* Ti3AlC2 in P63/mmc: r²SCAN bulk modulus K 168 GPa [expt.: bulk modulus = 165 GPa (295 K)]
* ErWB$_{4}$ in Pbam: r²SCAN bulk modulus K 235 GPa
* AgCuMgGeTe$_{4}$ in I-4: r²SCAN bulk modulus K 46 GPa
* AgGaSi$_{2}$As$_{4}$ in I-4: r²SCAN bulk modulus K 74 GPa
* CsAl$_{3}$Te$_{5}$ in P2$_{1}$/c: r²SCAN+rVV10 bulk modulus K 17 GPa
* pyrite-type CdSe$_{2}$: r²SCAN+rVV10 bulk modulus K 60 GPa
* Ta2Zn3Al14Ge in R-3m: r²SCAN bulk modulus K 104 GPa
* GdMnNi$_{4}$ in F-43m: r²SCAN bulk modulus K 145 GPa